rubidium vanadium sulfide (RbVS2) in R-3m | WC | electronic density of states near the Fermi level (within about 0.2 eV): 0.972 states/eV per atom | mean Fermi speed: 0.950 10⁵ m/s | spin polarization near EF: 99.96 % | maximum local spin moment: 1.796 μ_B
Pt-Ag-Cu-Al compound Pt2AgCuAl6 in P3m1 | HSE06 hybrid DFT | electronic density of states near the Fermi level (within about 0.2 eV): 0.152 states/eV per atom
Cs2O8IBr in I-4m2 | DFT-LDA | cell volume per atom: 18.5 A^3/atom
Ga3Al5PAs7 in Pm, -0.8% uniaxial strain along [001] | HSEsol | calculated Eg (direct): 1.809 eV
zinc rhodium fluoride (ZnRhF6) in R-3 | GGA-PBEsol | lattice parameter a: 5.003 Å | lattice constant c: 13.61 Å | density: 4.765 g/cm³ | mean distance to the closest neighbouring atom: 1.933 Å
Zr-Ti-Co-Cu compound Zr2TiCo3Cu6 in Fmmm, -0.8% biaxial strain in the (001) plane | PET-OMat-S (machine-learned potential) | cell volume per atom: 13.2 A^3/atom
SrZrTeO6 in P312, at 6 GPa | HSE06 hybrid DFT | dilatation ΔV/V: -6.040 %
Pb2GeO4 in Pnma | r2SCAN meta-GGA | E_form: -1.54 eV atom⁻¹
cubic SrRuO3 in Pm-3m | rSCAN | electronic density of states near the Fermi level (within about 0.2 eV): 0.236 states/eV per atom | spin polarization near EF: -62.58 % | maximum local spin moment: 1.527 μ_B; vs experiment: SrRuO3 (perovskite, Pnma): ordered moment = 1.4 μB (for Ru, neutron diffraction)
2H-CuCrO2, +0.75% biaxial strain in the (0001) plane | HSE06 hybrid DFT | net magnetization: 0.75 μB/atom
magnesium zinc telluride (Mg3Zn4Te7) in Cm, on the lattice of Cd3Zn4Te7 | GGA-PBEsol | bulk modulus: 42 GPa
Sr4ZnCdSi4O2S12 in P-4, +3% uniaxial strain along [100] | r²SCAN+D3(BJ)-ATM | hole conductivity effective mass (directional harmonic mean): 1.372 m_0 | strain energy: 4.172 meV per atom | uniaxial stress (tension positive): 1.982 GPa
neptunium chloride (NpCl4) in I4_1/amd | PBEsol+SOC (remark: doubtful) | electronic density of states near the Fermi level (within about 0.2 eV): 0.891 states/eV per atom
Ir3Co4 in R3m, +2% uniaxial strain along [1-100], other dimensions held | r2SCAN meta-GGA | electronic density of states near the Fermi level (within about 0.2 eV): 0.961 states/eV per atom | spin polarization near EF: -41.58 % | maximum local spin moment: 2.046 μ_B
ScPtNS in P4/mmm | revTPSS | E_form: -0.60 eV atom⁻¹
calcium platinum boride (CaPt6B2) in P6/mmm | HSE06 hybrid DFT | E_form: -0.69 eV atom⁻¹
Cd4S2SeTe in P3m1 | MACE-MPA-0 (machine-learned potential) | elastic stiffness coefficient c44: 12.21 GPa | VRH Poisson's ratio: 0.351 | vL (polycrystal): 3.439 km/s | shear sound speed (polycrystalline): 1.646 km/s | Debye temperature ΘD from the average sound velocity: 177.7 K
NbW2Re4 in I4mm | PET-OMat-S (machine-learned potential) | bulk modulus: 288 GPa
iron aluminum germanide (Fe3Al2Ge) in P-3m1 | DFT-LDA | lowest q = 0 optical phonon frequency ν_opt (minus sign if imaginary): 188.3 1/cm
Zr-Nb-Co compound Zr2NbCo2 in Immm | BEEF-vdW | electronic density of states near the Fermi level (within about 0.2 eV): 0.982 states/eV per atom
Mo-Pt compound Mo6Pt7 in R-3m | PET-OMat-S (machine-learned potential) | E_form: -0.01 eV atom⁻¹
La-Au-Cu compound La4Au3Cu in Pmm2 | OFR2 (remark: doubtful: it includes the strain energy of another functional's geometry) | E_form: -0.68 eV atom⁻¹
ZrGe2O6 in P-31m | r2SCAN meta-GGA (remark: doubtful) | me*: 0.89 m_0
BeHg2SSe2 in P3m1 | GGA-PBEsol | electronic density of states near the Fermi level (within about 0.2 eV): 0.431 states/eV per atom
manganese gallium silicide (Mn4GaSi3) in R3 | GGA-PBEsol | electronic density of states near the Fermi level (within about 0.2 eV): 0.651 states/eV per atom | spin polarization near EF: -30.08 % | maximum local spin moment: 1.367 μ_B
Ta-Co compound TaCo in P4/nmm, on the lattice of TaRh | r2SCAN meta-GGA | mean distance to the closest neighbouring atom: 2.688 Å | average Co-site bond length (14 nearest neighbors): 2.909 Å
BeZn2Se2Te in P3m1 | HSE06 hybrid DFT | calculated band-gap energy: 1.69 eV
Lu2Cu2S5 in P42/m | GGA-PBEsol | calculated band-gap energy: 0.00 eV
BiSeO in I4/mmm | GGA-PBEsol | lowest q = 0 optical phonon frequency ν_opt (minus sign if imaginary): 52.63 1/cm
IrAsTe in Pmn2_1 | MACE-MPA-0 (machine-learned potential) (remark: without LO-TO splitting) | maximum zone-center phonon frequency (no LO-TO splitting): 231 1/cm
Cd3Zn3S2Se4 in Pm, +1.6% biaxial strain in the (001) plane, other dimensions held | GGA-PBEsol | hole conductivity effective mass (directional harmonic mean): 0.243 m_0 | strain energy: 4.438 meV per atom | ⟨σ∥⟩ (tension positive): 2.031 GPa
calcium tin oxide (Ca2SnO4) in I4/mmm, at 16 GPa | vdW-DF3-opt2 | bulk modulus: 196 GPa; vs experiment: Ca2SnO4 (orthorhombic Pb2PtO4-type, Pbam): bulk modulus = 125 GPa (300 K, high-pressure synchrotron powder XRD)